DFT results

MgZnSeTe in #24, external pressure of 8 GPa by r2SCAN meta-GGA → volume 24 Å³/atom
La2Cu2In in #71 by r2SCAN meta-GGA → volume 24 Å³/atom [lab value: La2Cu2In (P4/mbm): volume = 24.39 Å³/atom (diffraction)]
AcSCl in #216, (111) biaxial strain, ε = +1% by BLYP+SOC → volume 31 Å³/atom
BaSbO3 in #2 by SevenNet-l3i5 (machine-learned potential) → volume 16 Å³/atom
rhombohedral Bi2Se3 in R-3m, +2.4% uniaxial strain along [11-20] by DFT-LDA → volume 27 Å³/atom [lab value: unstrained Bi2Se3 (R-3m): volume = 28.38 Å³/atom (diffraction)]
La2CuAuZn4Ge2 in #38 by GGA-PBEsol → volume 19 Å³/atom
Y2InTaO7 in #40 by MACE-MPA-0 (machine-learned potential) → volume 13 Å³/atom
MoNb2W3 in #123 by HSE06 hybrid DFT → volume 16 Å³/atom